How well do first-principles methods describe CsCuHfSe3 (Cmcm)?

Band gap
- calculated, DD-r2SCANH with spin-orbit coupling: 1.34 eV
- calculated, an optimally tuned hybrid with spin-orbit coupling: 1.45 eV
- calculated, r2SCAN+rVV10: 0.61 eV
- calculated, HSEsol: 1.08 eV
- calculated, PBE: 0.39 eV
- calculated, r2SCAN: 0.64 eV
- calculated, HSE06: 1.15 eV
- measured: 1.2 eV (powder, diffuse reflectance)